Simulation summary

| Formula | Symmetry | Case | Method | Result | measured |
|---|---|---|---|---|---|
| tetragonal GeGa2Te4 | I-4m2 | - | PET-MAD-S 1.6 (machine-learned potential) | volume per atom 27.8 A^3/atom | - |
| Ba2SrNi2O6 | I4/mmm | - | PBE+U | ΔHf -2.14 eV per atom | - |
| TaAl5 | R-3c | +0.75% uniaxial strain along [0001] | DFT-PBE | volume per atom 16.4 A^3/atom | - |
| ZnS | P3m1 | +2.4% uniaxial strain along [1-100], other dimensions held | PET-OMat-S (machine-learned potential) | energy difference ΔE with respect to the unstrained lattice 4.333 meV/atom; σ (uniaxial, tension positive) 2.795 GPa | - |
| monoclinic Al5InGa2P2As6 | Pm | - | HSE06@PBE | theoretical E_gap 1.92 eV | - |
| siderite (FeCO3) | - | +1.6% biaxial strain in the (0001) plane | DFT-PBEsol | cell parameter a 4.750 angstrom; unit-cell parameter c 14.60 angstrom; mass density 4.046 g/cc; mean nearest-neighbor separation 1.462 angstrom; minimum first-shell coordination distance d_min of Fe 2.127 angstrom; longest Fe bond length in the first coordination shell 2.127 angstrom | unstrained FeCO3 (calcite type (siderite), R-3c): density 3.9436 g/cm³ (299 K, X-ray diffraction); unstrained FeCO3 (siderite, R-3c): a = 4.692, c = 15.38 Å (single crystal, X-ray diffraction) |
| trigonal InGa3TeSe3 | P3m1 | +2% biaxial strain in the (0001) plane | PBE+D3(BJ) | cell parameter a 3.985 angstrom; unit-cell parameter c 16.04 angstrom; mass density 5.185 g/cc; mean nearest-neighbor separation 2.562 angstrom; minimum first-shell coordination distance d_min of Te 2.783 angstrom; longest Te bond length in the first coordination shell 2.783 angstrom | - |
| hexagonal Ag3Sn | P-6m2 | at 10 GPa | PBE+D3 | volume per atom 17.6 A^3/atom | Ag3Sn (Pmmn) at ambient pressure: volume 18.49 Å³/atom (diffraction) |